DFT results

CrMo3 in No. 225
functional: DFT-PBEsol
bulk modulus: 276 GPa

CsCl-type ZrRu, -3% biaxial strain parallel to (001)
functional: DFT-PBEsol
remark: without LO-TO splitting
top optical phonon: 204 cm-1

NbIr3 in No. 221
functional: optB88-vdW
energy of formation: -0.61 eV/atom

hexagonal tantalum disilicide
functional: PET-OMAD-S (machine-learned potential)
volume: 14.3 Å³/atom
expt.: volume 14.47 Å³/atom (diffraction)

AgPb3 in Pm-3m
functional: DFT-PBEsol
remark: doubtful: the cell and its end members may not have kept one structure
energy of mixing from Pb and Ag in the Fm-3m structure: 103.8 meV/atom

zincblende zinc monoselenide in No. 216, -1% biaxial strain parallel to (111)
functional: LAK
calculated smallest direct gap: 2.166 eV
expt.: unstrained ZnSe (cubic, F-43m): band gap 2.8 eV

ordered Rb0.25Li0.75I in No. 221
functional: PET-OMAD-S (machine-learned potential)
remark: doubtful: the cell and its end members may not have kept one structure
energy of mixing from RbI and LiI in the Fm-3m structure: 153.1 meV/atom

O3-NaScO2
functional: DFT-PBEsol
remark: without LO-TO splitting
top optical phonon: 529 cm-1

calcium carbodiimide (CaCN2) in No. 166, 4 GPa
functional: DFT-PBE
hole mass (harmonic mean over directions): 0.824 m_e

zincblende aluminium arsenide, (111) biaxial strain, ε∥ = +1.6%, ε⊥ = 0
functional: HSE03
calculated band gap: 1.91 eV
expt.: unstrained AlAs (F-43m): band gap 2.2 eV (298 K)

rutile ruthenia
functional: DFT-PBEsol
density: 7.166 g/cm³
mean distance to the nearest neighbour: 1.933 Å
lattice constant a: 4.466 Å
lattice constant c: 3.092 Å
mean distance from the Ru site to its 6 nearest neighbours: 1.959 Å
expt.: density 7.06 g/cm³, a = 4.49, c = 3.106 Å

Sr3MgO4 in No. 221
functional: DFT-PBEsol
shear modulus (Hill average): 65.06 GPa
Young's modulus (Hill average): 160.8 GPa
highest zone-centre vibration of the computed cell: 369.2 cm⁻¹
Poisson's ratio (Hill average): 0.236
longitudinal speed of sound in a polycrystal: 6.309 km/s
transverse speed of sound in a polycrystal: 3.710 km/s

LiCu2Ge in No. 225
functional: DFT-r2SCAN
calculated band gap: 0.00 eV

Ga2AlPAs2 in I-4m2
functional: DFT-PBE
hole mass (harmonic mean over directions): 0.154 m_e

ordered In0.5Al0.5P in No. 115, +2.4% biaxial strain parallel to (100)
functional: GW (G0W0@PBEsol)
calculated smallest direct gap: 1.972 eV
expt.: In0.5Al0.5P (alloy, F-43m): smallest direct gap 2.61 eV (film, 6e+17 carriers per cm³, p-type cladding layer in laser structure, photoreflectance)

ordered Cd0.5Zn0.5S in No. 115
functional: HSE06@PBE
calculated band gap: 2.53 eV

ZnTe in F-43m
functional: DFT-PBEsol
lattice constant a: 6.068 Å
density: 5.738 g/cm³
mean distance to the nearest neighbour: 2.627 Å
mean distance from Zn to its 4 nearest neighbours: 2.627 Å
expt.: a = 6.1 Å (bulk), density 5.72 g/cm³ (zincblende, 300 K)

BAl2As3 in No. 156
functional: DFT-PBEsol
bulk modulus: 82 GPa

GaAlN2 in R3m
functional: MACE-MPA-0 (machine-learned potential)
volume: 11.2 Å³/atom

zinc monoxide (ZnO) in No. 216, +2.4% biaxial strain parallel to (001)
functional: GW (G0W0@LDA)
calculated smallest direct gap: 2.031 eV
expt.: unstrained ZnO (zinc blende, F-43m): band gap 3.27 eV

zincblende zinc monosulfide, 7.5 GPa
functional: DFT-PBEsol
elastic constant C44: 47.59 GPa
Poisson's ratio (Hill average): 0.367
longitudinal speed of sound in a polycrystal: 5.833 km/s
transverse speed of sound in a polycrystal: 2.676 km/s
elastic Debye temperature: 344.4 K
expt.: ZnS (F-43m) at ambient pressure: Poisson's ratio 0.28 (Cleartran); ZnS (cubic, F-43m) at ambient pressure: Debye temperature 315 K (300 K); ZnS (sphalerite, F-43m) at ambient pressure: longitudinal speed of sound 5.31 km/s, transverse speed of sound 2.56 km/s (mean value for mineral); ZnS (zincblende, F-43m) at ambient pressure: C44 46.1 GPa (300 K)

LiAg2Al in No. 225
functional: DFT (LDA)
remark: without LO-TO splitting
top optical phonon: 378 cm-1

TiSiC2 in No. 115
functional: PET-OMat-S (machine-learned potential)
volume: 12.0 Å³/atom

CuAgI2 in No. 115
functional: DFT-PBE
volume: 32.3 Å³/atom